Computed values

Y4As2S3 in P-6m2
functional: r2SCAN
mean atomic volume: 25.6 A^3/atom

forsterite (Mg2SiO4) in Pnma, uniaxial strain ∥ [100]: +0.8%
functional: PBEsol
mean atomic volume: 10.4 A^3/atom
measured: unstrained Mg2SiO4 (Pnma): volume 10.33 Å³/atom (298 K, diffraction)

ordered W0.25Mo0.75Se2 in Pmm2
functional: rev-vdW-DF2
mean atomic volume: 20.6 A^3/atom

SnGeSi2O8 in Pmmm, +1.5% uniaxial strain along [010]
functional: rigid-ion Morse (force field)
mean atomic volume: 9.5 A^3/atom

KBiHf2O6 in Fm-3m
functional: MACE-MPA-0 (machine-learned potential)
mean atomic volume: 14.0 A^3/atom

LaMn2Ge2 in I4/mmm, (001)-plane biaxial strain: -1.5%
functional: MACE-MPA-0 (machine-learned potential)
mean atomic volume: 18.4 A^3/atom

cubic perovskite AlBiO3
functional: r2SCAN
mean atomic volume: 10.6 A^3/atom

AgAsBr4 in C2/m
functional: MACE-MPA-0+D3(BJ) (machine-learned potential)
mean atomic volume: 28.1 A^3/atom